CuAl2-type Mn2B: theory against experiment

Lattice constant c. Calculations give 4.15 Å with DFT-PBE, 4.733 Å with B3LYP, 4.203 Å with RPBE, 4.027 Å with DFT (LDA), 4.229 Å with DFT-r2SCAN, 4.072 Å with DFT-PBEsol, 4.208 Å with r²SCAN+D3, 4.621 Å with HSE06+D3, 4.113 Å with optB86b-vdW, 4.682 Å with PBE0, 4.105 Å with PBE+D3, 4.104 Å with vdW-DF3-opt2, 4.215 Å with r²SCAN+rVV10 and 4.684 Å with DFT-HSE06. Measurements give 4.209 Å (tetragonal), 4.208 Å (CuAl2 type, X-ray diffraction) and 4.21 Å (CuAl2 type (C16)).

Formation energy. Calculations give -0.273 eV/atom with DFT-r2SCAN, -0.443 eV/atom with DFT (LDA), -0.393 eV/atom with BEEF-vdW, 0.175 eV/atom with PBE0, -0.387 eV/atom with optB88-vdW, 0.178 eV/atom with DFT-HSE06, -0.068 eV/atom with LAK, -0.397 eV/atom with DFT-PBE, 0.107 eV/atom with HSEsol, -0.39 eV/atom with revPBE, -0.314 eV/atom with PET-OMATPES (a learned potential that was trained on r²SCAN), at its own relaxed structure and not DFT's, -0.38 eV/atom with PET-OMat (a learned potential that was trained on PBE), at its own relaxed structure and not DFT's, -0.443 eV/atom with DFT-PBEsol and -0.439 eV/atom with rev-vdW-DF2. In the lab it is -91.6 kJ/mol, or -0.316 eV/atom (formation enthalpy, tetragonal, 298 K).

Density. Calculations give 7.3 g/cm³ with DFT-r2SCAN. In the lab it is 7.19 g/cm³ (CuAl2 type, X-ray density, X-ray diffraction) and 7.2 g/cm³ (tetragonal, 298 K).

Volume. Calculations give 9.15 Å³/atom with MS2, 8.87 Å³/atom with DFT-PBE, 11.31 Å³/atom with DFT-HSE06, 9.1 Å³/atom with PET-OMATPES (a learned potential that was trained on r²SCAN), at its own relaxed structure and not DFT's, 8.79 Å³/atom with PET-OMat (a learned potential that was trained on PBE), at its own relaxed structure and not DFT's, 8.52 Å³/atom with DFT-PBEsol, 10.93 Å³/atom with HSE06+D3, 11.35 Å³/atom with PBE0, 8.47 Å³/atom with AM05, 9.16 Å³/atom with DFT-r2SCAN, 8.85 Å³/atom with optB88-vdW, 9.23 Å³/atom with BLYP, 8.3 Å³/atom with DFT (LDA) and 9.51 Å³/atom with r²SCANh. Experiment gives 9.29 Å³/atom (diffraction).

Lattice constant a. Calculations give 5.011 Å with DFT-PBEsol, 5.118 Å with BLYP, 4.972 Å with DFT (LDA), 5.102 Å with DFT-r2SCAN, 5.093 Å with SCAN, 5.383 Å with DFT-HSE06, 5.078 Å with r²SCAN+D3, 5.041 Å with rev-vdW-DF2, 5.141 Å with vdW-DF2, 5.064 Å with DFT-PBE, 5.033 Å with revTPSS, 5.019 Å with revPBE+D3, 5.155 Å with r²SCANh and 5.393 Å with PBE0. In the lab it is 5.148 Å (CuAl2 type, X-ray diffraction), 5.149 Å (tetragonal) and 5.15 Å (CuAl2 type (C16)).